Simulation summary

tetragonal CrFe₂Pd₂ (I4/mmm, No. 139), at p = 1.5 GPa | DFT-LDA (remark: doubtful: the result may owe much to the strain of another method's geometry) | density of states within about 0.2 eV of the Fermi level: 1.172 states/eV per atom | spin polarisation near the Fermi level: -14.99 % | largest spin moment on one atom: 2.335 μB
tetragonal Ti₆Au₄InPb (I4/mmm, No. 139) | DFT (PBEsol) | volume: 17.3 Å³ per atom
tetragonal CuAg₂VTe₄ (P4̄2m, No. 111) | DFT (PBEsol) | volume: 28.4 Å³ per atom
orthorhombic BiN₂F₅ (Immm, No. 71) | HSE06+D3(BJ) | lowest optical phonon at the zone centre (negative if imaginary): 37.18 cm⁻¹
cubic TiS2 (Fd-3m) | WC (remark: doubtful: it includes the strain energy of another functional's geometry) | formation energy: -1.45 eV per atom [experimental value: TiS2 (P-3m1): formation enthalpy = -407 kJ/mol (powder, thermochemical tables of Kubaschewski et al.)]
monoclinic Ag₂Ga₂SSe₃ (C2, No. 5), -0.8% biaxial strain parallel to (001) | HSE06 hybrid DFT | lowest optical phonon at the zone centre (negative if imaginary): 30.20 cm⁻¹
tetragonal AgCuMgSiTe₄ (I4̄, No. 82) | r2SCAN meta-GGA | hole mass (harmonic mean over directions): 0.283 m_e
orthorhombic SrSn₄Se₅ (Immm, No. 71) | optB88-vdW (remark: doubtful: it includes the strain energy of another functional's geometry) | formation energy: -0.78 eV per atom